We ran DFT (PBEsol) on LaMnSi2 in Cmcm (-1% biaxial strain in the (010) plane) and found that its longest Mn–X distance (X = first-shell neighbor) is 2.371 Å and its perpendicular strain ε⊥ along the (010) normal is 0.817 %.
We ran DFT (PBE) on Sr2RuNbO6 in I4/m and found that its net spin moment is 0.10 μB per atom.
Measurements on Ni0.5Pt0.5 (alloy, Fm-3m) find an ordered moment of 0.28 μB (for Ni, magnetic diffuse neutron scattering). When L10 PtNi in P4/mmm, tetragonal is calculated with DFT (PBEsol), the DOS within ~0.2 eV of EF is 1.535 states/eV per atom, the average band velocity magnitude at EF is 3.166 10⁵ m/s, the spin polarisation of the electronic states near the Fermi level is -59.56 % and the maximum spin magnetic moment on a single atom is 0.765 μ_B.
We ran DFT (PBEsol) on TiSi3O8 in C2 (at 9 GPa) and found that its cell length a is 6.596 Å, its length of lattice vector b is 6.458 Å, its unit cell dimension c is 6.298 Å, its density ρ is 3.220 g/cc and its mean nearest-neighbour (NN) spacing is 1.635 Å.
When Mo₂SSe₂Te in P2₁/m, monoclinic is calculated with PBE+D3(BJ), the electron band mass is 0.61 m0.
When TiNa2O3 (phase not stated) is measured, the density is 3.19 g/cm³. We ran DFT (PBEsol) on TiNa₂O₃ in C2/c, monoclinic and found that its cell length a is 5.301 Å, its length of lattice vector b is 9.185 Å, its unit cell dimension c is 10.90 Å, its density ρ is 3.601 g/cc, its mean nearest-neighbour (NN) spacing is 2.070 Å and its angle between the a and c axes of the conventional cell is 99.67 degrees.
We ran DFT (PBEsol) on Ni₂RuTiSi₈ in Cmmm, orthorhombic (at 4 GPa) and found that its V/N is 13.7 Å3/atom.
We ran PET-MAD-S 1.6 (machine-learned potential) on GeHf₂N₄ in I4̄2d, tetragonal and found that its V/N is 12.6 Å3/atom.
We ran DFT (PBEsol) on TaPt2Se4Te2 in C2/m and found that its DOS within ~0.2 eV of EF is 0.686 states/eV per atom.
We ran DFT (PBE) on VTaAl₂O₈ in P2, monoclinic (remark: doubtful) and found that its mh* (harmonic average over directions) is 1.310 m0.
When Ga₄In₂P₅As in Cm, monoclinic is calculated with DFT (PBEsol), the minimum first-shell distance around Ga is 2.319 Å and the longest Ga–X distance (X = first-shell neighbor) is 2.416 Å.
In experiments on PtSi (Pnma), a = 5.61, b = 3.6, c = 5.95 Å (powder, X-ray diffraction, on the paper's own axes) and the density is 12.394 g/cm³ (MnP type, X-ray density). We ran DFT (PBE) on orthorhombic PtSi in Pnma and found that its cell length a is 5.657 Å, its length of lattice vector b is 3.635 Å, its unit cell dimension c is 5.978 Å, its density ρ is 12.06 g/cc, its mean nearest-neighbour (NN) spacing is 2.437 Å and its minimum first-shell distance around Si is 2.437 Å.
We ran DFT (PBE) on CoScLiH₅ in P4/nmm, tetragonal and found that its cell length a is 4.512 Å, its unit cell dimension c is 6.580 Å, its density ρ is 2.873 g/cc, its mean nearest-neighbour (NN) spacing is 1.723 Å, its minimum first-shell distance around Co is 1.552 Å and its longest Co–X distance (X = first-shell neighbor) is 1.579 Å.
We ran DFT (PBE) on VMnO₄ in Cmmm, orthorhombic (+2% biaxial strain in the (001) plane) and found that its maximum spin magnetic moment on a single atom is 2.855 μ_B and its ⟨σ∥⟩ (tension positive) is 6.537 GPa.
We ran r2SCAN+D3(BJ) on V₂W₂S₅Te₃ in Cm, monoclinic (+1.2% biaxial strain in the (100) plane) and found that its longest Te–X distance (X = first-shell neighbor) is 2.745 Å and its perpendicular strain ε⊥ along the (100) normal is -0.635 %.
When AlAgCoTi in P4mm, tetragonal (-3.6% biaxial strain in the (001) plane, other dimensions held) is calculated with MACE-MPA-0 (machine-learned potential), the total energy per atom referenced to zero strain is 35.41 meV atom⁻¹ and the ⟨σ∥⟩ (tension positive) is -11.96 GPa.
When AlGa₂Sb₂As in P3m1, trigonal is calculated with PET-OMat-S (machine-learned potential), the formation energy is -0.21 eV atom⁻¹.
We ran r2SCAN meta-GGA on ZrHf₃O₈ in Amm2, orthorhombic and found that its longest Hf–X distance (X = first-shell neighbor) is 2.055 Å.
When Cd₄Se₃Te in P3m1, trigonal (+3% uniaxial strain along [0001]) is calculated with bond-order (force field) (remark: without LO-TO splitting), the highest phonon wavenumber at q = 0 (without LO–TO splitting) is 217 cm⁻¹.
Experiment gives NaK3S2O8 (P-3m1) a volume of 14.59 Å³/atom (diffraction). We ran optB88-vdW on aphthitalite (NaK₃S₂O₈) and found that its V/N is 14.4 Å3/atom.
We ran DFT-LDA on Pb₃GeSe₄ in P4/mmm, tetragonal and found that its V/N is 25.7 Å3/atom.
We ran MACE-MPA-0 (machine-learned potential) on C14 HfAl2 in P63/mmc (+1% biaxial strain in the (0001) plane) and found that its V/N is 17.6 Å3/atom.
We ran DFT (PBE) on Si₄GeSn₃ in R3m, rhombohedral (remark: doubtful: it includes the strain energy of another functional's geometry) and found that its formation energy is 0.19 eV atom⁻¹.
When BiSbSe₂Te in R3m, rhombohedral is calculated with optB88-vdW (remark: doubtful: the gap is so narrow that the bands may be inverted), the electron band mass is 0.23 m0.
We ran DFT (PBE) on CuAl in R3̄m, rhombohedral and found that its DOS within ~0.2 eV of EF is 0.324 states/eV per atom, its average band velocity magnitude at EF is 9.232 10⁵ m/s, its free-carrier plasma energy averaged over all directions is 8.306 eV, its ωp (basal plane) is 8.656 eV, its bare c-axis plasma frequency ωp,c is 7.558 eV and its mean ρ0 × λ over crystal directions is 7.531 10⁻¹⁶ Ω m².
When clinocervantite (SbO₂) (+1.6% uniaxial strain along [001], other dimensions held) is calculated with DFT (PBEsol), the mean nearest-neighbour (NN) spacing is 2.011 Å, the minimum first-shell distance around Sb is 1.996 Å and the longest Sb–X distance (X = first-shell neighbor) is 2.231 Å.
We ran DFT (PBEsol) on Sc3Ga2N5 in Immm and found that its density ρ is 5.460 g/cc, its mean nearest-neighbour (NN) spacing is 2.148 Å, its cell length a is 3.094 Å, its length of lattice vector b is 4.442 Å, its unit cell dimension c is 15.24 Å and its mean Ga-site bond distance (CN = 6) is 2.155 Å.
Measurements on unstrained SiC (27-layer polytype, R3m) find a volume of 10.34 Å³/atom (diffraction). We ran r2SCAN meta-GGA on 27R-SiC (+1% biaxial strain in the (0001) plane) and found that its V/N is 10.5 Å3/atom.
We ran optB86b-vdW on HfZrSi4 in F222 and found that its formation energy is -0.55 eV atom⁻¹.
We ran rev-vdW-DF2 on Ge₂SSe in Pmn2₁, orthorhombic and found that its cell length a is 3.787 Å, its length of lattice vector b is 10.77 Å, its unit cell dimension c is 4.352 Å, its density ρ is 4.796 g/cc and its mean nearest-neighbour (NN) spacing is 2.515 Å.
Experimentally, Al (Fm-3m) has a volume of 16.41 Å³/atom (diffraction). When hcp Al in P6₃/mmc, hexagonal is calculated with optB88-vdW, the V/N is 16.9 Å3/atom.
When Al₂LuLaO₆ in P3̄m1, trigonal is calculated with DFT (PBEsol), the electron band mass is 0.38 m0.